First-principles data

Calculations on In4GaAs2Sb3 (Cm) with DFT-PBEsol yield a volume of 30.7 Å³/atom.
Calculations on intermetallic Co$_{2}$PdPtNi$_{2}$ (P3m1) (uniaxially strained by -1.6% along [0001]) with EAM (force field) yield a volume of 12.3 Å³/atom.
With DFT (LDA), we obtain for PdSe$_{2}$ (palladium selenide) (Pa-3) a volume of 19.2 Å³/atom. Experiment gives PdSe2 (Pbca) a volume of 21.20 Å³/atom (diffraction).
Calculations on YScInN$_{3}$ (yttrium scandium indium nitride) (Cmmm) with DFT-PBE yield a volume of 13.2 Å³/atom.